## AuAsF4 [Cmmm, No. 65]
optB88-vdW results
volume per atom: 17 Å³ per atom

## HfBaO2S [P4/mmm, No. 123]
MACE-MPA-0 (machine-learned potential) results
volume per atom: 18 Å³ per atom

## Bi4AlCdSr2 [I-4m2, No. 119]
PBE results
volume per atom: 32 Å³ per atom

## Sc5Al3N8 [P-6m2], P-6m2 order with 75% unlike pairs
r2SCAN results
volume per atom: 12 Å³ per atom

## Sc3Y2N5 [C2/m, No. 12], under biaxial strain of +1.5% in the (001) plane
PET-MAD-S 1.6 (machine-learned potential) results
volume per atom: 13 Å³ per atom

## SnVO4 [Pnc2, No. 30]
r2SCAN results
volume per atom: 11 Å³ per atom

## ordered Ga0.5Al0.5N [P3m1, No. 156], under biaxial strain of +0.75% in the (0001) plane
MACE-MPA-0+D3(BJ) (machine-learned potential) results
volume per atom: 11 Å³ per atom

## Mg3V5Fe [C2]
PBE results
volume per atom: 16 Å³ per atom

## epsilon-TiH2 [I4/mmm], +1% biaxial strain in the (110) plane
revPBE results
volume per atom: 7 Å³ per atom
experimental value: unstrained TiH2 (I4/mmm): volume 7.25 Å³/atom (diffraction)

## CsO [Immm, No. 71], at a pressure of 1 GPa
PET-MAD-S 1.6 (machine-learned potential) results
volume per atom: 25 Å³ per atom
experimental value: CsO (Immm) at ambient pressure: volume 26.11 Å³/atom (diffraction)

## double perovskite InAgCs2Br6
PET-MAD-S 1.6 (machine-learned potential) results
volume per atom: 34 Å³ per atom

## ordered InP0.375As0.625 [Pm, No. 6], under biaxial strain of +2% in the (001) plane
GFN1-xTB (tight binding) results
volume per atom: 28 Å³ per atom

## BN [P63/mmc], +1% biaxial strain in the (0001) plane
GFN1-xTB (tight binding) results
volume per atom: 9 Å³ per atom
experimental value: unstrained BN (P63/mmc): volume 9.04 Å³/atom (diffraction)

## ordered Hf0.5Zr0.5S2 [P2/m, No. 10]
PBE+D3(BJ) results
volume per atom: 22 Å³ per atom

## ordered MgS0.5Se0.5 [P-4m2, No. 115]
PBEsol results
volume per atom: 25 Å³ per atom

## PbPtAs2 [R3m], at 4 GPa
BLYP results
volume per atom: 28 Å³ per atom